r²SCAN+rVV10 predicts that orthorhombic YScTe6 [Pmmn, #59] has a mean atomic volume of 29.1 Å³ per atom.

r²SCAN gives tetragonal AlSF [I-4m2, #119] a mean atomic volume of 16.3 Å³ per atom.

r²SCAN predicts that tetragonal YTe2 [P4/nmm, #129] has a mean atomic volume of 29.4 Å³ per atom.

r²SCAN+U gives TlCuO2 [Cmcm] a mean atomic volume of 16.8 Å³ per atom.

r²SCAN+rVV10 gives Sr2YO3 [Immm] a mean atomic volume of 15.6 Å³ per atom.

Experimentally, BaCO3 (Pnma) has a volume of 15.22 Å³/atom (diffraction). HSE06 gives post-aragonite barium carbonate a mean atomic volume of 13.5 Å³ per atom.

r²SCAN gives rhombohedral Ti4TaN3 [R-3m, #166] a mean atomic volume of 11.6 Å³ per atom.

HSE06+D3 gives AgZnAuSiTe4 [I-4] a mean atomic volume of 28.1 Å³ per atom.

r²SCAN+rVV10 gives trigonal NbIn4S2 [P-3m1, #164] a mean atomic volume of 23.1 Å³ per atom.

r²SCAN+rVV10 gives tetragonal In2SnTe3 [I4/mmm, #139] a mean atomic volume of 30.6 Å³ per atom.

r²SCAN gives MgAlTi6N8 [Fm-3m] a mean atomic volume of 9.4 Å³ per atom.

HSE06 predicts that YBiO3 [R-3] has a mean atomic volume of 18.9 Å³ per atom.

In experiments on CdTe (F-43m), the volume is 34.01 Å³/atom (diffraction). r²SCAN+rVV10 predicts that cubic cadmium telluride [Pa-3, #205] has a mean atomic volume of 31.4 Å³ per atom.

r²SCAN+U predicts that rhombohedral FeAl2(PO4)3 [R-3c, #167] has a mean atomic volume of 11.1 Å³ per atom.

r²SCAN+rVV10 predicts that 2H-LiNbSe2 has a mean atomic volume of 18.0 Å³ per atom.

In experiments on Li2Pd (P6/mmm), the volume is 14.09 Å³/atom (diffraction). r²SCAN predicts that hexagonal Li2Pd [P6/mmm, #191] has a mean atomic volume of 13.8 Å³ per atom.

r²SCAN predicts that monoclinic Ag2CdSnO4 [C2/m, #12] has a mean atomic volume of 15.0 Å³ per atom.

In the lab, BaAg2 (Imma) shows a volume of 27.99 Å³/atom (293 K, diffraction). r²SCAN+rVV10 predicts that hexagonal BaAg2 [P6/mmm, #191] has a mean atomic volume of 29.0 Å³ per atom.

r²SCAN+U gives monoclinic Mn2V3F10 [C2/m, #12] a mean atomic volume of 12.8 Å³ per atom.

r²SCAN predicts that Ag4Al [I4/m] has a mean atomic volume of 16.8 Å³ per atom.

r²SCAN+rVV10 gives monoclinic AgInAl4Te8 [C2, #5] a mean atomic volume of 31.9 Å³ per atom.

r²SCAN gives rhombohedral Li2AlC [R3m, #160] a mean atomic volume of 15.9 Å³ per atom.

r²SCAN predicts that potassium graphite (KC8) has a mean atomic volume of 12.5 Å³ per atom.

PBEsol predicts that CaLaWO4F3 [Cc] has a mean atomic volume of 13.5 Å³ per atom.

r²SCAN+rVV10 gives GeAs2S [Pmn21] a mean atomic volume of 22.4 Å³ per atom.

HSE06 gives orthorhombic PbZnO2 [Pbca, #61] a mean atomic volume of 15.7 Å³ per atom.

r²SCAN gives rhombohedral LuV(BO3)2 [R-3, #148] a mean atomic volume of 10.1 Å³ per atom.

r²SCAN+rVV10 gives rhombohedral K2Cu3S2I [R-3m, #166] a mean atomic volume of 27.6 Å³ per atom.

r²SCAN predicts that hexagonal LiScGe [P-62m, #189] has a mean atomic volume of 17.4 Å³ per atom.

r²SCAN predicts that orthorhombic CdZnTeI2 [Imm2, #44] has a mean atomic volume of 37.6 Å³ per atom.

r²SCAN gives cubic CaNiPb3 [Pm-3m, #221] a mean atomic volume of 27.8 Å³ per atom.

r²SCAN predicts that trigonal CsHf3Bi4Sb [P3m1, #156] has a mean atomic volume of 33.9 Å³ per atom.